First-principles data

compound & symmetry & system & functional & result & measured \\
\hline
NbW2SnSi5 & Cm & - & PET-OMat-S (machine-learned potential) & G$_{H}$ 126.5 GPa; isotropic Young's modulus in the Voigt–Reuss–Hill (VRH) scheme 307.2 GPa; ν (Hill average) 0.215; polycrystalline longitudinal sound velocity 6.289 km s⁻¹; shear sound speed (polycrystalline) 3.790 km s⁻¹; Debye temperature from elastic constants 505.0 K & - \\
face-centered cubic Ag & - & - & GFN1-xTB (tight binding) & G$_{H}$ 21.69 GPa; isotropic Young's modulus in the Voigt–Reuss–Hill (VRH) scheme 61.16 GPa; single-crystal elastic constant C11 131.3 GPa; single-crystal elastic constant C12 104.0 GPa; single-crystal elastic constant C44 29.62 GPa & shear modulus = 30.3 GPa (293 K, isotropic aggregate), Young's modulus = 75.8 GPa (fcc, average), C11 = 122.2 GPa, C12 = 90 GPa (fcc, single crystal), C44 = 46 GPa (single crystal, 300 K) \\
Ga$_{3}$ScO$_{6}$ & R3 & keeping the Ga$_{3}$AlO$_{6}$ lattice & MACE-MPA-0 (machine-learned potential) & G$_{H}$ 91.54 GPa; isotropic Young's modulus in the Voigt–Reuss–Hill (VRH) scheme 246.6 GPa; single-crystal elastic constant C11 430.9 GPa; single-crystal elastic constant C12 245.0 GPa; single-crystal elastic constant C13 192.5 GPa; single-crystal elastic constant C33 336.0 GPa & - \\
Co$_{2}$Ag$_{2}$AlP & P3m1 & - & SevenNet-l3i5 (machine-learned potential) & G$_{H}$ 26.86 GPa; isotropic Young's modulus in the Voigt–Reuss–Hill (VRH) scheme 73.14 GPa; single-crystal elastic constant C11 170.7 GPa; single-crystal elastic constant C12 90.21 GPa; single-crystal elastic constant C13 73.00 GPa; single-crystal elastic constant C33 77.36 GPa & - \\